Simulation summary

According to PBE+D3(BJ), HfSSe (P3m1) (+1% isotropic strain within the (0001) plane) has a lattice constant a of 3.696 Å, a lattice constant c of 5.889 Å, a density of 6.901 g/cm³, a mean distance to the nearest neighbour of 2.591 Å, a shortest distance from Hf to its first shell of neighbours of 2.547 Å and a longest distance from Hf to its first shell of neighbours of 2.679 Å. According to GGA-PBE, ordered Ga$_{0.6}$Al$_{0.4}$Sb (R3m) (under uniaxial strain of +3% in the [11$\bar{2}$0] direction) has a lattice constant a of 4.406 Å, a lattice constant c of 53.57 Å, a density of 4.734 g/cm³, a mean distance to the nearest neighbour of 2.695 Å, a shortest distance from Ga to its first shell of neighbours of 2.690 Å and a longest distance from Ga to its first shell of neighbours of 2.724 Å. At the GGA-PBEsol level, CoNiSi$_4$ (C2/m) (+0.75% isotropic strain within the (001) plane) shows a lattice constant a of 12.59 Å, a lattice constant b of 3.797 Å, a lattice constant c of 6.501 Å, a density of 4.997 g/cm³, a mean distance to the nearest neighbour of 2.298 Å and a shortest distance from Si to its first shell of neighbours of 2.280 Å. At the GGA-PBEsol level, perovskite TiFeO3 (Pnma) (-1% biaxial strain in the (100) plane) (remark: not the ground state) shows a lattice constant a of 5.249 Å, a lattice constant b of 7.329 Å, a lattice constant c of 5.047 Å, a density of 5.190 g/cm³, a mean distance to the nearest neighbour of 1.966 Å and a shortest distance from O to its first shell of neighbours of 1.954 Å. As measured, unstrained TiFeO3 (R-3) has a density of 4.72 g/cm³. At the GGA-PBEsol level, ordered TiSi$_{0.5}$Ge$_{0.5}$ (Pmmm) shows a lattice constant a of 3.628 Å, a lattice constant b of 3.768 Å, a lattice constant c of 4.345 Å, a density of 5.492 g/cm³ and a mean distance to the nearest neighbour of 2.615 Å. At the GGA-PBE level, Hf$_2$TiGeSi$_4$ (Pm) shows a lattice constant a of 5.294 Å, a lattice constant b of 3.596 Å, a lattice constant c of 7.093 Å, a density of 7.253 g/cm³, a mean distance to the nearest neighbour of 2.511 Å and a β of the conventional cell of 90.03 °. At the GGA-PBE level, SrTiO$_3$ (P6$_3$/mmc) (+2.4% isotropic strain within the (0001) plane) shows a lattice constant a of 5.761 Å, a lattice constant c of 13.68 Å, a density of 4.649 g/cm³, a mean distance to the nearest neighbour of 2.116 Å, a shortest distance from Sr to its first shell of neighbours of 2.666 Å and a longest distance from Sr to its first shell of neighbours of 2.900 Å. In the lab, unstrained SrTiO3 (tausonite, cubic perovskite, Pm-3m) shows a density of 5.12 g/cm³. At the GGA-PBE level, ZnGeO$_2$ (P4/nmm) shows a lattice constant a of 3.861 Å, a lattice constant c of 8.256 Å, a density of 4.587 g/cm³ and a mean distance to the nearest neighbour of 2.071 Å. At the GGA-PBE level, TiO2 (Pnma) shows a lattice constant a of 5.984 Å, a lattice constant b of 3.772 Å, a lattice constant c of 9.063 Å, a density of 2.593 g/cm³ and a mean distance to the nearest neighbour of 1.843 Å. Experimentally, TiO2 (rutile, P42/mnm) has a density of 4.23 g/cm³. At the PBE+D3(BJ) level, ScNbTe$_4$ (P$\bar{6}$m2) shows a lattice constant a of 3.654 Å, a lattice constant c of 14.01 Å, a density of 6.644 g/cm³ and a mean distance to the nearest neighbour of 2.853 Å. According to rev-vdW-DF2, PbGe$_2$C (P3m1) (-2% isotropic strain within the (0001) plane) has a lattice constant a of 3.178 Å, a lattice constant c of 8.953 Å, a density of 7.730 g/cm³, a mean distance to the nearest neighbour of 2.199 Å, a shortest distance from Pb to its first shell of neighbours of 2.883 Å and a longest distance from Pb to its first shell of neighbours of 3.178 Å. At the GGA-PBE level, zircon-type ScPO$_4$ (I4$_1$/amd) (+1% isotropic strain within the (001) plane) shows a lattice constant a of 6.736 Å, a lattice constant c of 5.797 Å, a density of 3.533 g/cm³, a mean distance to the nearest neighbour of 1.664 Å, a shortest distance from Sc to its first shell of neighbours of 2.218 Å and a longest distance from Sc to its first shell of neighbours of 2.256 Å. Measurements on unstrained ScPO4 (tetragonal, I41/amd) find a = 6.578, c = 5.796 Å and a density of 3.7 g/cm³. According to GGA-PBEsol, matlockite (PbFCl) (P4/nmm) (at 4 GPa) has a lattice constant a of 3.994 Å, a lattice constant c of 7.021 Å, a density of 7.759 g/cm³, a mean distance to the nearest neighbour of 2.659 Å, a shortest distance from Cl to its first shell of neighbours of 3.000 Å and a longest distance from Cl to its first shell of neighbours of 3.478 Å. In experiments on PbFCl (matlockite, P4/nmm) at ambient pressure, the density is 7.05 g/cm³. In experiments on PbFCl (matlockite, P4/nmm) at ambient pressure, a = 4.106, c = 7.23 Å (299 K, X-ray diffraction). At the GGA-PBE level, a sheet of WMoTe4 shows a lattice constant a of 3.549 Å, a lattice constant b of 6.147 Å, a mean distance to the nearest neighbour of 2.731 Å and a height between the outermost atoms of 3.617 Å. At the LDA level, Li$_2$SiO$_3$ (Cmc2$_1$) (-1.6% isotropic strain within the (100) plane) shows a lattice constant a of 9.362 Å, a lattice constant b of 5.207 Å, a lattice constant c of 4.538 Å, a density of 2.701 g/cm³, a mean distance to the nearest neighbour of 1.702 Å and a shortest distance from Li to its first shell of neighbours of 1.874 Å. Measurements on Li2SiO3 (Cmc21) find a = 9.394, b = 5.404, c = 4.649 Å (298 K, diffraction, on the paper's own axes). Measurements on unstrained Li2SiO3 (Cmc21) find a density of 2.52 g/cm³. At the GGA-PBE level, Pr$_2$Ni$_{17}$Si$_9$ (Fmmm) shows a lattice constant a of 10.89 Å, a lattice constant b of 11.29 Å and a lattice constant c of 11.44 Å. According to GGA-PBE, ordered AlAs$_{0.5}$Sb$_{0.5}$ (R3m) (+1% isotropic strain within the (11$\bar{2}$0) plane) has a lattice constant a of 4.253 Å, a lattice constant c of 20.95 Å, a density of 3.835 g/cm³, a mean distance to the nearest neighbour of 2.553 Å, a shortest distance from Sb to its first shell of neighbours of 2.640 Å and a longest distance from Sb to its first shell of neighbours of 2.704 Å. According to GGA-PBE, a 2D sheet of AgCuI$_2$ has a lattice constant a of 4.311 Å, a lattice constant b of 8.889 Å, a mean distance to the nearest neighbour of 2.719 Å and a height between the outermost atoms of 3.777 Å. At the GGA-PBEsol level, YLuO$_3$ (R3c) (under uniaxial strain of -0.75% in the [11$\bar{2}$0] direction) shows a lattice constant a of 5.685 Å, a lattice constant c of 14.86 Å, a density of 7.510 g/cm³, a mean distance to the nearest neighbour of 2.178 Å, a shortest distance from Lu to its first shell of neighbours of 2.166 Å and a longest distance from Lu to its first shell of neighbours of 2.292 Å. At the LDA level, ordered In$_{0.5}$Al$_{0.5}$N (Cm) shows a lattice constant a of 12.02 Å, a lattice constant b of 3.277 Å, a lattice constant c of 5.714 Å, a density of 5.660 g/cm³, a mean distance to the nearest neighbour of 1.944 Å and a β of the conventional cell of 117.7 °. According to r²SCAN, PtCu3 (C2/m) (-0.75% biaxial strain in the (100) plane) has a lattice constant a of 8.645 Å, a lattice constant b of 2.712 Å, a lattice constant c of 4.374 Å, a density of 12.81 g/cm³, a mean distance to the nearest neighbour of 2.546 Å and a shortest distance from Cu to its first shell of neighbours of 2.528 Å. According to PBE+D3(BJ), VSnS$_4$ (P2/m) has a lattice constant a of 5.420 Å, a lattice constant b of 3.444 Å, a lattice constant c of 6.273 Å, a density of 4.225 g/cm³, a mean distance to the nearest neighbour of 2.407 Å and a β of the conventional cell of 90.80 °. At the PBE+D3(BJ) level, NiSbTe$_4$ (P2/m) (-0.8% isotropic strain within the (010) plane) shows a lattice constant a of 5.216 Å, a lattice constant b of 4.019 Å, a lattice constant c of 7.347 Å, a density of 7.455 g/cm³, a mean distance to the nearest neighbour of 2.692 Å and a shortest distance from Sb to its first shell of neighbours of 2.991 Å. At the GGA-PBEsol level, HgZn3S2Te2 (P3m1) shows a lattice constant a of 4.133 Å, a lattice constant c of 27.14 Å, a density of 5.925 g/cm³ and a mean distance to the nearest neighbour of 2.454 Å.